DFT results

According to PBE0, SnSi2(101) surface (I4_1/amd) (12.0 Å film with H-terminated surfaces) has a calculated energy gap of 1.86 eV.
At the HSE06@PBE level, Pb2Bi2Te5(010) surface (Cm) (d_slab = 9.5 Å) (remark: doubtful: the step to a band edge, which was taken from another method's bands, may not hold here) shows a calculated energy gap of 0.82 eV.
According to HSE06, the (110) surface of diamond cubic Si (Fd-3m) (7.7 Å film, hydrogen-capped) has a calculated energy gap of 1.89 eV. Measurements on bulk Si (cubic, Fd-3m) find a band gap of 1.12 eV (298 K).
According to HSE06@PBE, LuGaAl6O12 (R3) has a calculated energy gap of 6.61 eV.
At the LDA level, SnGeO4 (Cmmm) shows a calculated energy gap of 0.89 eV.
According to rev-vdW-DF2, Co2Br5Cl (Amm2) has a calculated energy gap of 0.68 eV.
At the HSEsol level, PbCdSeTe(11-20) surface (R3m) (d_slab = 8.5 Å) shows a calculated energy gap of 1.46 eV.
At the SCAN level, a 2D sheet of SbAsN2 shows a calculated energy gap of 2.07 eV.
According to HSE06, brookite TiO2(010) surface (d_slab = 13.8 Å) has a calculated energy gap of 3.79 eV. In experiments on bulk TiO2 (brookite, Pbca), the band gap is 3.0 eV.
According to SCAN, Ga2AlP2As (P3m1) has a calculated energy gap of 1.46 eV.
According to PBE, the (110) surface of chalcopyrite CuInS2 (I-42d) (5.9 Å film) has a calculated energy gap of 0.90 eV. In the lab, bulk CuInS2 (chalcopyrite, I-42d) shows a band gap of 1.55 eV (single crystal, optical absorption).
At the PBE level, the (111) surface of PbF2 (Fm-3m) (17.0 Å film) shows a calculated energy gap of 4.21 eV. Experimentally, bulk PbF2 (cubic, Fm-3m) has a band gap of 5.0 eV.